{"compound": "hexagonal Mn3Pb", "space_group": "P6_3/mmc", "method": "MACE-MPA-0 (machine-learned potential)", "mean atomic volume [A^3/atom]": 15}
{"compound": "SnMgSe2", "space_group": "P63mc", "method": "r²SCAN+rVV10", "mean atomic volume [A^3/atom]": 28}
{"compound": "Hf2TaVS4Se4", "space_group": "C2/m", "method": "HSE06+D3(BJ)", "mean atomic volume [A^3/atom]": 21}
{"compound": "3R-tungsten(IV) sulfide", "space_group": "R3m", "method": "rev-vdW-DF2", "mean atomic volume [A^3/atom]": 18, "experiment": "volume 17.74 Å³/atom (diffraction)"}
{"compound": "orthorhombic V2FeNi9", "space_group": "Immm", "method": "DFT-r2SCAN", "mean atomic volume [A^3/atom]": 11}
{"compound": "PbZn3Se2Te2", "space_group": "Cm", "method": "PET-OMAD-S (machine-learned potential)", "mean atomic volume [A^3/atom]": 29}
{"compound": "orthorhombic cobalt monogermanide", "space_group": "Pnma", "method": "MS1", "mean atomic volume [A^3/atom]": 13}
{"compound": "orthorhombic bromine(V) fluoride", "space_group": "Cmc2_1", "system": "under 1.5 GPa pressure", "method": "r²SCAN+D3(BJ)", "mean atomic volume [A^3/atom]": 14}
{"compound": "Ga5P4Sb", "space_group": "R3m", "system": "at 6 GPa", "method": "DFT-HSE06", "mean atomic volume [A^3/atom]": 21}
{"compound": "tetragonal zinc tin diphosphide", "space_group": "P-4m2", "system": "under 2 GPa pressure", "method": "DFT-PBEsol", "mean atomic volume [A^3/atom]": 22}
{"compound": "ilmenite-type magnesium metagermanate", "space_group": "R-3", "system": "under uniaxial strain of -2% in the [0001] direction", "method": "rigid-ion Morse (force field)", "mean atomic volume [A^3/atom]": 10, "experiment": "unstrained MgGeO3 (R-3): volume 9.67 Å³/atom (diffraction)"}
{"compound": "orthorhombic FrAuS", "space_group": "Cmcm", "method": "DFT-PBEsol", "mean atomic volume [A^3/atom]": 34}